Calculated properties

Task: estimate the AM05 result for chalcopyrite MgSiP2.
Answer: volume 21 Å^3/atom
Measurements on MgSiP2 (I-42d) find a volume of 20.65 Å³/atom (diffraction).

Task: estimate the rev-vdW-DF2 result for Na3WO4Cl (P4/nmm).
Answer: volume 17 Å^3/atom
Measurements on Na3WO4Cl (P4/nmm) find a volume of 16.83 Å³/atom (293 K, diffraction).

Task: estimate the MS2 result for K2FeGe3Se8 (P2_1).
Answer: volume 29 Å^3/atom
As measured, it has a volume of 28.22 Å³/atom (153 K, diffraction).

Q: What does r2SCANh give for Pb4V2O4(Se2O5)(SeO3)4 (Fdd2)?
A: The volume is 15 Å^3/atom.
In experiments on it, the volume is 15.07 Å³/atom (296 K, diffraction).